First-principles data

| Compound | Symmetry | System | Theory | Remark | Highest Γ-point phonon frequency [cm-1] | observed |
|---|---|---|---|---|---|---|
| V3CN2 | C2/m, no. 12 | - | GFN1-xTB (tight binding) | without LO-TO splitting | 511 | - |
| LuCu2Li | Fm-3m | - | vdW-DF-cx | without LO-TO splitting | 376 | - |
| TiPd2Hg | Fm-3m | on the lattice of TiPd2Zn | GGA-PBEsol | without LO-TO splitting | 231 | - |
| NbWCN | Pmm2, no. 25 | -4.5% (010) biaxial strain | r²SCAN | without LO-TO splitting | 734 | - |
| thortveitite-type indium germanate | - | uniaxial strain ε = -2% along [010] | GGA-PBEsol | without LO-TO splitting | 977 | - |
| cadmium mercury zinc selenide (CdHgZnSe3) | P3m1, no. 156 | - | MACE-MPA-0 (machine-learned potential) | without LO-TO splitting | 199 | - |
| silver zinc oxide (Ag2ZnO4) | I4_1/amd, no. 141 | - | GGA-PBEsol | without LO-TO splitting | 640 | - |
| In2GaPSb2 | I-4m2, no. 119 | uniaxial strain ε = -1% along [001] | PET-OMAD-S (machine-learned potential) | without LO-TO splitting | 286 | - |
| RuCu2Al6 intermetallic | I4/mmm, no. 139 | - | MACE-MPA-0 (machine-learned potential) | without LO-TO splitting | 314 | - |
| Ta2NbCo9 | P4/mmm | - | GGA-PBE | without LO-TO splitting | 263 | - |
| lanthanum yttrium aluminum oxide (La2YAlO6) | Fm-3m, no. 225 | - | MACE-MPA-0 (machine-learned potential) | without LO-TO splitting | 785 | - |
| cubic boron phosphide | - | - | GGA-PBEsol | without LO-TO splitting | 810 | highest zone-centre phonon = 794 cm⁻¹ (zinc blende, 300 K, Raman scattering) |
| Ga2PAs | P3m1 | +4.5% shear strain between [11-20] and [1-100] | GFN1-xTB (tight binding) | without LO-TO splitting | 301 | - |
| nickel disilicide | Fm-3m, no. 225 | external pressure of 4 GPa | GFN1-xTB (tight binding) | without LO-TO splitting | 218 | - |
| indium bismuthide | Fm-3m, no. 225 | - | SevenNet-0 (machine-learned potential) | without LO-TO splitting | 57 | - |
| PbZnSSe | P3m1, no. 156 | - | PET-OMat-S (machine-learned potential) | without LO-TO splitting | 277 | - |
| Ga2Cu | P4/mmm | on the lattice of Al2Cu | GGA-PBE | without LO-TO splitting | 242 | - |
| yttrium orthoaluminate | Cm, no. 8 | - | MACE-MPA-0 (machine-learned potential) | without LO-TO splitting | 834 | - |
| Si4GeC3 | P-43m | - | LDA | without LO-TO splitting | 662 | - |
| CrB | Cmcm | +1% uniaxial strain along [010] | r²SCAN | without LO-TO splitting | 836 | - |
| indium aluminum sulfide (InAlS3) | R32, no. 155 | - | SevenNet-l3i5 (machine-learned potential) | without LO-TO splitting | 347 | - |
| Ni2CuInBi intermetallic | P3m1, no. 156 | - | SevenNet-0 (machine-learned potential) | without LO-TO splitting | 208 | - |
| β1-NiZn | - | -2.4% (001) biaxial strain, out-of-plane dimension fixed | GGA-PBE | without LO-TO splitting | 275 | - |
| ordered Sc0.25In0.75N | Pm-3m, no. 221 | -3% (001) biaxial strain | GGA-PBE | without LO-TO splitting | 537 | - |
| pyrochlore yttrium hafnate | Fd-3m, no. 227 | external pressure of 8 GPa | GGA-PBEsol | without LO-TO splitting | 832 | - |
| 1T-hafnium ditelluride | P-3m1, no. 164 | - | LDA | without LO-TO splitting | 186 | - |
| SnSi2Ge3 | Imm2, no. 44 | uniaxial strain ε = -3% along [010] | LDA | without LO-TO splitting | 416 | - |
| ordered InP0.5As0.5 | P-4m2, no. 115 | - | PBEsol+D3 | without LO-TO splitting | 307 | - |
| rutile iridium oxide | - | +1.5% (001) biaxial strain | MACE-MPA-0 (machine-learned potential) | without LO-TO splitting | 627 | unstrained IrO2 (rutile, P42/mnm): highest zone-centre phonon = 752 cm⁻¹ (A1g, highest of Raman-active modes only, Raman scattering) |
| hcp titanium | - | +0.8% (0001) biaxial strain | GFN1-xTB (tight binding) | without LO-TO splitting | 306 | - |
| cesium gold selenide (CsAu3Se2) | P-3m1, no. 164 | -2.25% (10-10) biaxial strain | r²SCAN | without LO-TO splitting | 240 | - |
| SrCaHfTaO6 | I-4, no. 82 | - | MACE-MPA-0 (machine-learned potential) | without LO-TO splitting | 702 | - |